First-principles data

Compound  Symmetry  Case  Functional  Result  experiment
monoclinic KBa₁₁Ru₃OsH₂₄O₃F  #6  -  r²SCAN  density 5.53 g cm⁻³; energy relative to the most stable decomposition products 39 meV atom⁻¹  -
hexagonal ReO₃  #191  -  r²SCAN  volume 14.4 Å3/atom  ReO3 (Pm-3m): volume = 13.02 Å³/atom (diffraction)
tetragonal BaOsIrP₂  #119  -  r²SCAN  compression modulus 109 GPa  -
trigonal K₂NiF₆  #164  -  r²SCAN  density 3.28 g cm⁻³; energy relative to the most stable decomposition products -72 meV atom⁻¹; cohesive energy per atom 3.76 eV atom⁻¹  -
triclinic Mg₄Zr₁₃O₃₀  #2  temperature: 300  Boltzmann equation in r2SCAN  average κ_L (r2SCAN, 300 K) 1.5 W/mK; lattice thermal conductivity along the least conductive direction at room temperature (BTE, r2SCAN) 1.32 W/mK; ratio of largest to smallest principal lattice thermal conductivity at room temperature from the phonon Boltzmann equation at the r²SCAN level 1.32; mean relative spectral width of the phonon modes at room temperature from Boltzmann transport theory at the r²SCAN level 7.25 %; wave-like tunneling fraction of the lattice thermal conductivity at room temperature from the Boltzmann transport equation with r2SCAN 68.55 %  -
monoclinic Se₁₁S  #5  -  HSE  theoretical direct gap E_g^dir 1.84 eV  -
(010)-oriented monoclinic Zn₇(CN₂)₆(OH)F surface  #8  -  r2SCAN+rVV10  E_surf 0.67 J/m^2  -
triclinic Cu₂Hg₃Ga₂S₂Cl₆  #2  gap: own, wavelength: 1064, thickness: 500  r²SCAN  theoretical optical absorption edge minus bandgap 0.01 eV; theoretical Kane energy at the minimum direct band gap 2.57 eV; n at 1064 nm 2.20; birefringence at 1064 nm 0.730  -
(111)-oriented tetragonal CrMnCo₄GaSn surface  #123  -  r²SCAN  work function φ 4.20 eV  -
Li5Sc4NbRh4CdSn5  I-4  -  r2SCANh  theoretical direct gap E_g^dir 0.99 eV; bandgap calculated with spin–orbit coupling (SOC) 0.89 eV; density 6.88 g cm⁻³; energy relative to the most stable decomposition products 102 meV atom⁻¹  -
tetragonal Ta₂Os₃IrZn₂  #123  -  r²SCAN  density 17.52 g cm⁻³; energy relative to the most stable decomposition products 80 meV atom⁻¹; cohesive energy per atom 6.52 eV atom⁻¹; Fermi-level density of states 0.30 per eV per atom  -
TiNbTe3  Cm  -  r2SCAN+rVV10  formation energy -0.65 eV atom⁻¹  -
orthorhombic SnBrF  #19  -  r2SCAN, of the electrons alone, at long wavelengths  optical anisotropy Δn 0.116; refractive index (RI) 2.005  -
Cu14GaGe  Amm2  -  r²SCAN  formation energy 0.01 eV atom⁻¹  -
(100)-oriented tetragonal CaAuSi₃ surface  #107  -  r²SCAN  work function φ 3.85 eV  -
TbPoF  P213  (110) surface  r²SCAN  E_surf 0.42 J/m^2  -
spinel CdGa2O4  Fd-3m  temperature: 300, bands: hse06, carriers: electrons, doping: 19  strained cells' levels (r2SCAN, without spin-orbit coupling)  conduction-band deformation potential 6.0 eV  -
orthorhombic KCaAu₁₀  #47  -  r²SCAN  theoretical bandgap energy 0.00 eV  -
monoclinic TiNbVO₆  #12  -  r²SCAN  lowest zone-center optical phonon frequency 112 cm⁻¹  -
monoclinic HfZrO₄  #13  -  r²SCAN  density 7.47 g cm⁻³; energy relative to the most stable decomposition products 34 meV atom⁻¹; cohesive energy per atom 7.64 eV atom⁻¹  -
monoclinic Ni₅O₆  #12  -  r2SCAN+U  volume 9.6 Å3/atom  -
cubic NiO₂  #227  temperature: 300  Boltzmann equation in r2SCAN+U  average lattice thermal conductivity at room temperature (r2SCAN+U) 96.0 W/mK; κ_lat along the lowest-conductivity axis (T = 300 K, BTE, r²SCAN+U) 95.99 W/mK; κ_L,max/κ_L,min at room temperature from the r²SCAN+U phonon BTE 1.00; mean relative phonon linewidth at room temperature (BTE, r2SCAN+U) 0.16 %; wave-like tunneling fraction of the lattice thermal conductivity at room temperature from the Boltzmann transport equation with r2SCAN+U 0.61 %  -
ScAlN2  Pmc21  -  r²SCAN  static k value 11.9  -
rhombohedral Mg₄Se₃S  #166  -  r2SCAN+rVV10  density 3.89 g cm⁻³; energy relative to the most stable decomposition products 9 meV atom⁻¹; cohesive energy per atom 3.83 eV atom⁻¹  -
tetragonal Cu₅ZnO₈  #119  -  r2SCAN+U  volume 10.0 Å3/atom  -
tetragonal BeSiB₂N₄  #121  -  HSE  theoretical direct gap E_g^dir 4.94 eV  -
(001)-oriented orthorhombic WNiB₂ surface  #51  non-spin-polarized  r²SCAN  E_surf 2.02 J/m^2  -
Ca4CrV3O12  P-1  -  r2SCAN+U  lowest optic-mode frequency ω_opt,min 117 cm⁻¹  -
trigonal SrZn₂As₂  #164  -  r²SCAN  volume 22.4 Å3/atom  -
Ti2B2C  R-3m  -  GGA-PBEsol  line resistivity at 8 nm linewidth and 300 K (square cross-section) 37.1 micro-ohm cm  -
AgAlSi2As4  I-4  -  r2SCANh  high-frequency dielectric constant 11.02; lowest zone-center optical phonon frequency 66 cm⁻¹; wavenumber of the highest vibrational mode at the Brillouin zone center with TO–LO splitting 415 cm⁻¹  -
tetragonal BeGeB₂N₄  #121  -  r²SCAN  high-frequency dielectric constant ε_∞ (r2SCAN) 4.79  -